DFT results

Within DFT (LDA), LaAgSeS (P3m1, No. 156) is found to have an average volume per atom of 25 Å^3/atom.
Within HSE12s, ScVO₄ (P2/c, No. 13) is found to have a theoretical bandgap energy of 3.8 eV. In the lab, ScVO4 (I41/amd) shows an optical gap of 3.49 eV (77 K, lowest band of the luminescence excitation spectrum).
Within DFT-HSE06, NaAlSnPbO₆ (R3, No. 146) is found to have a ΔH_f of -1.8 eV/atom.
Within DFT-PBEsol, Fr2CaCl4 (I4/mmm) is found to have a C33 of 37.16 GPa, a C44 of 4.60 GPa, a polycrystalline Poisson's ratio ν (Hill average) of 0.309, a longitudinal acoustic velocity (polycrystalline average) of 2.713 km s⁻¹, a S-wave velocity of the polycrystalline material of 1.427 km s⁻¹ and a Debye temperature from elastic wave velocities of 144.7 K.